- tetragonal Mn2RuPt (space group P4/mmm, no. 123), at 2 GPa: PBEsol magnetic moment per atom 1.88 Bohr magnetons per atom
- Ruddlesden-Popper barium orthostannate: PET-OMat-S (machine-learned potential) V/N 17.1 Å³/atom [measured: volume 16.17 Å³/atom (diffraction)]
- GaAlO3 (space group R-3), -1.5% biaxial strain in the (0001) plane: PBE strain along the (0001) plane normal 0.895 %
- orthorhombic HfNiSi4 (space group Amm2, no. 38), at 4 GPa: WC (remark: doubtful: it relaxed to a cell whose proportions differ from the given one's by over 8%) average DOS within approximately ±0.2 eV of the Fermi level 0.506 states/eV per atom
- trigonal ordered Mg0.5Cd0.5Te (space group P3m1, no. 156): MACE-MPA-0+D3(BJ) (machine-learned potential) V/N 34.2 Å³/atom
- hexagonal Ca3Ag3PAs2 (space group P-6, no. 174): PBEsol B_0 73 GPa
- Si2CGe (space group Cm), -1.2% uniaxial strain along [100]: PBEsol distance from Ge to its farthest first-shell neighbor 2.404 Å, mean lateral strain ε_lat 0.330 %
- Bi (space group P4/nmm): PBEsol average DOS within approximately ±0.2 eV of the Fermi level 0.563 states/eV per atom, average Fermi velocity 13.49 10⁵ m/s